Ca4Hf3SnO12 (calcium hafnium tin oxide) in P-1 by SevenNet-l3i5+D3(BJ) (machine-learned potential) => average volume per atom 12.7 A^3/atom
CuIr in P4/mmm by DFT-PBE => average volume per atom 13.5 A^3/atom
Hf3Rh3Si2Ge in P-6 by PET-MAD-S 1.6 (machine-learned potential) => average volume per atom 15.7 A^3/atom
Mg2CdO3 (magnesium cadmium oxide) in P-3m1 by PET-OMat-S (machine-learned potential) => average volume per atom 11.0 A^3/atom
ordered BeTe0.5Se0.5 in P-4m2 by PET-MAD-S 1.6 (machine-learned potential) => average volume per atom 19.8 A^3/atom
Cs2FCl in P4/mbm by SevenNet-l3i5 (machine-learned potential) => average volume per atom 34.6 A^3/atom
6H-ZnS by PET-OMat-S (machine-learned potential) => average volume per atom 20.2 A^3/atom [expt.: ZnS (16-layer polytype, P63mc): volume 19.78 Å³/atom (diffraction)]
ordered HfSn0.5Ge0.5Si2O8 in P-4m2 by SevenNet-l3i5 (machine-learned potential) => average volume per atom 10.7 A^3/atom